Computed values

compound & space group & case & theory & remark & result & experiment \\
\hline
1T-NbSe2 & P-3m1 & -3% biaxial strain in the (0001) plane & rev-vdW-DF2 & - & calculated band gap 0.0 eV & unstrained NbSe2 (P63/mmc): band gap = 0 eV (a metal, no gap) \\
tetragonal NbW$_{7}$ & P$\bar{4}$m2 & - & DFT (LDA) & doubtful & density of states within about 0.2 eV of the Fermi energy 0.450 states/eV per atom & - \\
rhombohedral Bi$_{3}$S$_{3}$SbTe$_{3}$ & R3m & -1% axial strain in the [1$\bar{1}$00] direction & PBE+D3(BJ) & - & lattice parameter along the a axis 4.133 Å; unit-cell edge length c 57.64 Å; density ρ 7.126 g/cm^3; avg. NN distance r$_{NN}$ 2.904 Å; smallest first-neighbour distance of bismuth 2.741 Å; longest Bi bond length in the first coordination shell 3.213 Å & - \\
Cr3Si-type Nb$_{3}$Sb & - & - & DFT-PBEsol & - & volume per atom 18 A^3/atom & volume = 18.24 Å³/atom (diffraction) \\